Task: estimate the vdW-DF3-opt2 result for Ga3AlAsP3 (Pmm2).
Answer: E_f -0.42 eV/atom

Q: What does DFT (r2SCAN) give for K3Sc3SeS2Te3 (Cm)?
A: The mean interatomic distance between selenium and its 3 nearest neighbouring atoms is 2.784 Å and the mean interatomic distance between sulfur and its 3 nearest neighbouring atoms is 2.663 Å.

Task: estimate the r2SCAN+SOC result for VNb2Mn3 (P4/mmm, tetragonal).
Answer: mean density of states in a window of roughly ±0.2 eV centred on E_F 0.318 states/eV per atom

Task: estimate the hybrid DFT (HSE06) result for Y2InCu3O6 (C2/m, monoclinic) (remark: doubtful: it includes the strain energy of another functional's geometry).
Answer: E_mix (ref. YCuO2 and InCuO2, both R-3m) 21.55 meV per atom

Task: estimate the hybrid DFT (HSE06) result for Ti5Pd (P4/mmm, tetragonal).
Answer: lowest optical phonon frequency at Γ (imaginary shown as negative) 83.45 cm^-1

Task: estimate the DFT (r2SCAN) result for RbBiCl3F (Cm).
Answer: bulk modulus 16 GPa

Q: What does DFT-PBEsol give for Sc2HfN2 (R-3m, rhombohedral)?
A: The polycrystalline Poisson's ratio ν (Hill average) is 0.334.

Task: estimate the MS1 result for MgCdNb2S7 (C2, monoclinic).
Answer: harmonic average of the effective mass of holes over crystal directions 1.331 m₀

Q: What does hybrid DFT (HSE06) give for AgMn2GaSe4 (I-42m, tetragonal) (remark: not the ground state)?
A: The harmonic average of the effective mass of holes over crystal directions is 0.318 m₀ and the maximum local spin moment is 4.578 Bohr magnetons.

Q: What does optB88-vdW give for NiTe (R3m) (on the lattice of PdTe)?
A: The mean density of states in a window of roughly ±0.2 eV centred on E_F is 0.758 states/eV per atom.

Task: estimate the PET-OMAD-S (machine-learned potential) result for magnesium orthogermanate (Mg2GeO4) (Fd-3m, cubic) (uniaxial strain ∥ [001]: -1.5%) (remark: without LO-TO splitting).
Answer: maximum zone-center phonon frequency (no LO-TO splitting) 753 cm^-1
Measurements on unstrained Mg2GeO4 (Fd-3m) find a highest zone-centre phonon of 777 cm⁻¹ (powder, Raman).

Q: What does r2SCAN+rVV10 give for As2S2Te (R3m, rhombohedral)?
A: The electron band mass is 0.15 m₀.

Q: What does hybrid DFT (HSE06) give for Na2LiTaS4 (P-42m, tetragonal) (uniaxial strain ∥ [100]: -1%)?
A: The lowest optical phonon frequency at Γ (imaginary shown as negative) is 45.42 cm^-1.

Q: What does PET-MAD-S 1.6 (machine-learned potential) give for Sc2GeS4 (C2/m, monoclinic)?
A: The Voigt–Reuss–Hill shear modulus is 34.75 GPa, the Hill Young's modulus E_H is 86.51 GPa, the polycrystalline Poisson's ratio ν (Hill average) is 0.245, the polycrystalline longitudinal elastic wave velocity v_l is 5.668 km/s, the S-wave velocity of the polycrystalline material is 3.295 km/s and the Debye temperature from elastic constants is 391.1 K.

Task: estimate the DFT-PBEsol result for gallium(II) oxide (GaO) (Immm, orthorhombic) (under 8 GPa pressure).
Answer: calculated band gap 2.29 eV

Q: What does DFT (r2SCAN) give for Zr2InAl (I-4m2)?
A: The mean density of states in a window of roughly ±0.2 eV centred on E_F is 0.498 states/eV per atom, the mean carrier speed at the Fermi energy is 3.307 10⁵ m/s, the ħω_p (directional average) is 2.763 eV, the unscreened plasma energy in the basal plane is 2.521 eV, the c-axis Drude plasma frequency is 3.192 eV and the ρ × λ (directional average) is 28.67 10⁻¹⁶ Ω m².